Simulation summary

Compound & Symmetry & observed & Theory & Remark & Formation enthalpy [eV/atom] \\
\hline
CaZn$_{2}$N$_{2}$ & P$\bar{3}$m1, No. 164 & - & r2SCAN+D3 & - & -0.60 \\
D022 titanium trialuminide & - & formation enthalpy -35 kcal/mol (298 K) & PBE+D3 & - & -0.41 \\
LiBaF3 & Pm-3m & - & HSE06 & - & -3.63 \\
half-Heusler LaPdBi & - & - & rev-vdW-DF2 & - & -0.98 \\
nickel subsulfide (Ni$_{3}$S$_{2}$) & R32, No. 155 & formation enthalpy -216 kJ/mol (give or take 0.017, at 298 K, by oxide-melt solution calorimetry) & B3LYP & - & -0.35 \\
cubic double perovskite strontium aluminum niobate & - & - & LDA & - & -3.40 \\
monoclinic samarium oxide & - & formation enthalpy -1833.4 kJ/mol (B, 298 K) & HSEsol & - & -3.62 \\
copper diphosphide (CuP$_{2}$) & P2$_{1}$/c, No. 14 & formation enthalpy -29 kcal/mol (298 K) & PBEsol & - & -0.16 \\
NaAsS$_{2}$ & P2$_{1}$/c, No. 14 & - & B3LYP & it relaxed far from the starting structure & -0.70 \\
BaY$_{2}$ZnO$_{5}$ & Pnma, No. 62 & - & HSEsol & - & -3.10 \\
hexagonal P4O10 & R3c & formation enthalpy -2984 kJ/mol (hexagonal, 298.15 K, relative to white P) & PBE & - & -1.93 \\
Cu2Sb & P4/nmm & formation enthalpy -2.75 kcal/mol & revPBE+D3 & - & 0.02 \\
mercury indium sulfide (HgIn$_{2}$S$_{4}$) & Fd$\bar{3}$m, No. 227 & - & LDA & - & -0.52 \\
NdFeO3 & Pnma & formation enthalpy -1362 kJ/mol (298.15 K) & HSE06 & - & -2.69 \\
orthorhombic ZnSiN2 & Pna21 & - & PBE+D3 & - & -0.86 \\
CuNb$_{3}$O$_{8}$ & P2$_{1}$/c, No. 14 & - & vdW-DF3-opt2 & - & -2.54 \\
Ru$_{2}$MnGe & Fm$\bar{3}$m, No. 225 & - & HSEsol & - & -0.46 \\
cubic Laves phase LaAl2 & Fd-3m & formation enthalpy -36 kcal/mol (298 K) & vdW-DF3-opt2 & - & -0.52 \\
Co2B & I4/mcm & - & r2SCAN+rVV10 & - & -0.20 \\
ferberite (FeWO4) & P2/c & formation enthalpy -274.1 kcal/mol (ferberite) & PBE & - & -1.77 \\
zinc-blende ZnSe & F-43m & formation enthalpy -0.8825 eV/atom & PBE & - & -0.71 \\
double perovskite cesium sodium iron chloride & - & - & PBE0 & - & -1.75 \\
hexagonal tungsten carbide & - & formation enthalpy -40 kJ/mol (α, single crystal) & r2SCAN+D3 & - & -0.19 \\
Tl$_{2}$CeP$_{2}$S$_{7}$ & P2$_{1}$/c, No. 14 & - & r2SCAN+D4 & - & -0.93 \\